{"formula": "NiBrI", "sg": "R3m, rhombohedral", "xc": "rev-vdW-DF2", "cell length a [Å]": 3.797, "length of lattice vector c [Å]": 18.35}
{"formula": "W2MoSi6", "sg": "C2/m, monoclinic", "xc": "r²SCAN", "cell length a [Å]": 8.442, "b [Å]": 3.208, "length of lattice vector c [Å]": 9.627}
{"formula": "W2MoS3Se3", "sg": "Cm, monoclinic", "xc": "PBE+D3(BJ)", "cell length a [Å]": 16.71, "b [Å]": 3.217, "length of lattice vector c [Å]": 6.500, "D_calc [g cm⁻³]": 7.891, "average nearest-neighbor distance [Å]": 2.447, "conventional unit-cell parameter β [°]": 106.4}
{"formula": "KS", "sg": "P-62m, hexagonal", "xc": "GGA-PBE", "cell length a [Å]": 8.583, "length of lattice vector c [Å]": 5.924, "D_calc [g cm⁻³]": 1.876, "average nearest-neighbor distance [Å]": 2.675, "average nearest-neighbor distance for sulfur atoms [Å]": 2.141, "experiment": "a = 8.49, c = 5.84 Å (X-ray rotation and powder photographs), density 1.89 g/cm³ (Na2O2 type, sample heated to 320 C under N2)"}
{"formula": "Sr3HfTi2O9", "sg": "P-3m1, trigonal", "case": "substitutional nickel on the titanium site, 1 in 4", "xc": "r²SCAN", "cell length a [Å]": 5.577, "length of lattice vector c [Å]": 6.846, "mean dopant-site bond length (CN = 6) [Å]": 1.890, "volume change per atom [%]": -2.284}
{"formula": "ordered Al0.75In0.25P", "sg": "P-43m, cubic", "xc": "GGA-PBEsol", "cell length a [Å]": 5.567}
{"formula": "AuCuSnBi", "sg": "P3m1, trigonal", "case": "substitutional gallium on the tin site, 1 in 9", "xc": "GGA-PBE", "cell length a [Å]": 4.427, "length of lattice vector c [Å]": 5.366, "mean dopant-site bond length (CN = 6) [Å]": 2.782, "volume change per atom [%]": -0.763}
{"formula": "HfZrSi2", "sg": "P21/m", "xc": "GGA-PBE", "cell length a [Å]": 5.284, "b [Å]": 3.797, "length of lattice vector c [Å]": 6.957, "D_calc [g cm⁻³]": 7.753, "average nearest-neighbor distance [Å]": 2.600, "conventional unit-cell parameter β [°]": 90.18}
{"formula": "L12 AgPt3", "sg": "Pm-3m, cubic", "xc": "GGA-PBEsol", "cell length a [Å]": 3.939, "D_calc [g cm⁻³]": 18.84, "average nearest-neighbor distance [Å]": 2.785, "shortest interatomic distance [Å]": 2.785, "experiment": "a = 3.9 Å (AuCu3 I type (L1_2))"}
{"formula": "Sc3AlGa2N6", "sg": "C2/m, monoclinic", "xc": "GGA-PBE", "cell length a [Å]": 5.396, "b [Å]": 9.341, "length of lattice vector c [Å]": 5.286}
{"formula": "CsHgSb", "sg": "P63/mmc", "xc": "GGA-PBEsol", "cell length a [Å]": 4.848, "length of lattice vector c [Å]": 11.57}
{"formula": "B2NAs", "sg": "C2/m, monoclinic", "xc": "GGA-PBE", "cell length a [Å]": 13.23, "b [Å]": 2.634, "length of lattice vector c [Å]": 5.379, "D_calc [g cm⁻³]": 4.043, "average nearest-neighbor distance [Å]": 1.636, "conventional unit-cell parameter β [°]": 104.4}
{"formula": "Al4P3As", "sg": "Cm", "xc": "GGA-PBEsol", "cell length a [Å]": 12.95, "b [Å]": 3.907, "length of lattice vector c [Å]": 6.761, "D_calc [g cm⁻³]": 2.719, "average nearest-neighbor distance [Å]": 2.377, "conventional unit-cell parameter β [°]": 100.1}
{"formula": "ordered Mg0.5Zn0.5SnO3", "sg": "R3, rhombohedral", "case": "substitutional bismuth on the zinc site, 1 in 4", "xc": "GGA-PBEsol", "cell length a [Å]": 5.373, "length of lattice vector c [Å]": 14.22, "mean dopant-site bond length (CN = 3) [Å]": 2.277, "volume change per atom [%]": 4.134}
{"formula": "FePd", "sg": "P6_3/mmc, hexagonal", "xc": "GGA-PBEsol", "cell length a [Å]": 2.683, "length of lattice vector c [Å]": 8.503, "D_calc [g cm⁻³]": 10.16, "average nearest-neighbor distance [Å]": 2.630, "shortest interatomic distance [Å]": 2.630}
{"formula": "chalcopyrite CdSnAs2", "sg": "I-42d, tetragonal", "xc": "GGA-PBEsol", "cell length a [Å]": 6.111, "length of lattice vector c [Å]": 12.01, "D_calc [g cm⁻³]": 5.643, "average nearest-neighbor distance [Å]": 2.628, "shortest interatomic distance [Å]": 2.626, "experiment": "a = 6.093 Å, density 5.72 g/cm³ (chalcopyrite)"}
{"formula": "ordered Sr0.5Ca0.5Au2O4", "sg": "I-4, tetragonal", "case": "substitutional chlorine on the oxygen site (site 2 of 2), 6.25% Cl", "xc": "GGA-PBEsol", "cell length a [Å]": 6.139, "length of lattice vector c [Å]": 10.29, "mean dopant-site bond length (CN = 2) [Å]": 2.324, "volume change per atom [%]": 3.974}
{"formula": "InAl2N3", "sg": "P3m1, trigonal", "xc": "r²SCAN", "cell length a [Å]": 3.238, "length of lattice vector c [Å]": 15.93}
{"formula": "ordered Mg0.5Zn0.5Se", "sg": "P6_3mc, hexagonal", "xc": "GGA-PBEsol", "cell length a [Å]": 4.081, "length of lattice vector c [Å]": 13.43, "D_calc [g cm⁻³]": 4.246, "average nearest-neighbor distance [Å]": 2.472, "shortest interatomic distance [Å]": 2.439}
{"formula": "MoVS4", "sg": "P-3m1, trigonal", "case": "substitutional aluminum on the vanadium site, 25% Al", "xc": "PBE+D3(BJ)", "cell length a [Å]": 3.157, "length of lattice vector c [Å]": 23.73, "mean dopant-site bond length (CN = 6) [Å]": 2.357, "volume change per atom [%]": 1.287}
{"formula": "ordered Sn0.4Si0.1Ge0.5", "sg": "R3m, rhombohedral", "xc": "r²SCAN", "cell length a [Å]": 4.246, "length of lattice vector c [Å]": 52.54}
{"formula": "TiSi2C3", "sg": "P3m1, trigonal", "xc": "GGA-PBEsol", "cell length a [Å]": 3.146, "length of lattice vector c [Å]": 15.63}
{"formula": "CaF2-type NiSi2", "case": "substitutional indium on the silicon site, 1 in 16", "xc": "r²SCAN", "cell length a [Å]": 5.434, "mean dopant-site bond length (CN = 4) [Å]": 2.462, "volume change per atom [%]": 2.637}
{"formula": "ordered Si0.75Ge0.25C", "sg": "P-43m, cubic", "case": "substitutional antimony on the germanium site, 1 in 4", "xc": "GGA-PBE", "cell length a [Å]": 4.462, "mean dopant-site bond length (CN = 4) [Å]": 2.099, "volume change per atom [%]": 1.847}
{"formula": "Bi2S3", "case": "atomically thin sheet", "xc": "GGA-PBE", "cell length a [Å]": 4.050, "b [Å]": 7.019, "average nearest-neighbor distance [Å]": 2.796, "thickness between the outermost atoms [Å]": 6.637, "mean separation ⟨d⟩ between sulfur and its 3 closest neighbors [Å]": 2.831}
{"formula": "Ga2AlAsSb2", "sg": "Imm2, orthorhombic", "xc": "GGA-PBEsol", "cell length a [Å]": 4.224, "b [Å]": 12.69, "length of lattice vector c [Å]": 5.971}
{"formula": "W2Mo5", "sg": "C2/m", "xc": "GGA-PBE", "cell length a [Å]": 9.514, "b [Å]": 4.474, "length of lattice vector c [Å]": 5.252, "D_calc [g cm⁻³]": 12.65, "average nearest-neighbor distance [Å]": 2.739, "conventional unit-cell parameter β [°]": 95.69}
{"formula": "Ti2Pt2GeSi", "sg": "R3m", "case": "under -0.8% of biaxial strain in the (0001) plane ({111} on the underlying cubic axes)", "xc": "GGA-PBE", "cell length a [Å]": 4.168, "length of lattice vector c [Å]": 20.73}
{"formula": "alpha-SnS", "sg": "Pnma, orthorhombic", "xc": "GGA-PBE", "cell length a [Å]": 11.41, "b [Å]": 4.015, "length of lattice vector c [Å]": 4.443, "D_calc [g cm⁻³]": 4.918, "average nearest-neighbor distance [Å]": 2.654, "shortest interatomic distance [Å]": 2.654, "experiment": "a = 11.201, b = 3.988, c = 4.332 Å (powder XRD, on the paper's own axes), density 5.08 g/cm³ (288 to 298 K)"}
{"formula": "Sb2Ge3O9", "sg": "P6_3/m, hexagonal", "xc": "r2SCAN+D3(BJ)", "cell length a [Å]": 7.058, "length of lattice vector c [Å]": 9.576, "D_calc [g cm⁻³]": 4.867, "average nearest-neighbor distance [Å]": 1.778, "mean interlayer d-spacing [Å]": 4.788, "experiment": "a = 7.082, c = 9.562 Å (diffraction)"}
{"formula": "Mg2CdZn3O6", "sg": "P3m1, trigonal", "case": "substitutional hydrogen on the oxygen site (site 3 of 6), 1 in 18", "xc": "GGA-PBE", "cell length a [Å]": 3.364, "length of lattice vector c [Å]": 16.10, "mean dopant-site bond length (CN = 4) [Å]": 2.158, "volume change per atom [%]": 1.099}
{"formula": "Mo2SeTe3", "sg": "P3m1", "case": "Bi substituting for Te (site 3 of 3), 1 in 12", "xc": "rev-vdW-DF2", "cell length a [Å]": 3.470, "length of lattice vector c [Å]": 13.81, "mean dopant-site bond length (CN = 3) [Å]": 2.875, "volume change per atom [%]": -0.148}